DFT results

Within DFT-LDA, ScAlN2 (P-6m2, hexagonal) (+4.5% shear strain between [1-100] and [0001]) (remark: without LO-TO splitting) is found to have an ω_max(Γ) of 686 cm⁻¹. Within LAK, TiRh (P-6m2, hexagonal) (remark: doubtful: it relaxed to a cell whose proportions differ from the given one's by over 8%) is found to have a cell volume per atom of 16.0 Å³ per atom. Experimentally, TiRh (P4/mmm) has a volume of 14.60 Å³/atom (diffraction).